{"formula": "cubic Be2C", "sg": "Fm-3m", "observed": "formation enthalpy = -117 kJ/mol (298 K, solution calorimetry in hydrochloric acid)", "xc": "r²SCAN", "E_form [eV per atom]": -0.29}
{"formula": "BaRhRuO6", "sg": "P312", "case": "at 300 K", "xc": "r²SCAN", "median mean free path of heat-carrying phonons [nm]": 14, "median group velocity v_g of the heat carriers [km s⁻¹]": 2.6, "median τ of heat-carrying phonons [ps]": 7.0}